Calculations on Bi4 Cu1 Pd5 in Pmm2, no. 25 (treated as non-magnetic) with r2SCAN yield a volume per atom of 20 Å³/atom. Calculations on wurtzite-derived BeCN2 with PBE yield a volume per atom of 6 Å³/atom. In the lab, B1 H4 Na1 O4 (P21/c) shows a volume of 8.88 Å³/atom (diffraction). Calculations on B1 H4 Na1 O4 in I4_1/a, no. 88 with r2SCAN+rVV10 yield a volume per atom of 8 Å³/atom. Calculations on HfB in C2/m with PBE yield a volume per atom of 13 Å³/atom. With r2SCAN+rVV10, we obtain for Br6 N2 Ta1 Tl1 in I-4m2, no. 119 a volume per atom of 28 Å³/atom. Calculations on tavorite-type Fe(SO4)(OH) in C2/c, no. 15 with PBEsol yield a volume per atom of 11 Å³/atom. With r2SCAN, we obtain for Fe1 N2 Si1 in Pna2_1, no. 33 a volume per atom of 10 Å³/atom. With r2SCAN+rVV10, we obtain for Lu2 Sn1 Te4 in C2/m, no. 12 a volume per atom of 33 Å³/atom. With rev-vdW-DF2, we obtain for Br2 Cl5 I1 in P1, no. 1 a volume per atom of 31 Å³/atom. With r2SCAN, we obtain for Cu2 Ti1 Zr1 in P4mm, no. 99 a volume per atom of 16 Å³/atom. Calculations on F5 Sc1 Sr1 in Immm, no. 71 with r2SCAN+rVV10 yield a volume per atom of 17 Å³/atom. With r2SCAN, we obtain for As1 Au2 Cs1 in Pnma, no. 62 a volume per atom of 33 Å³/atom.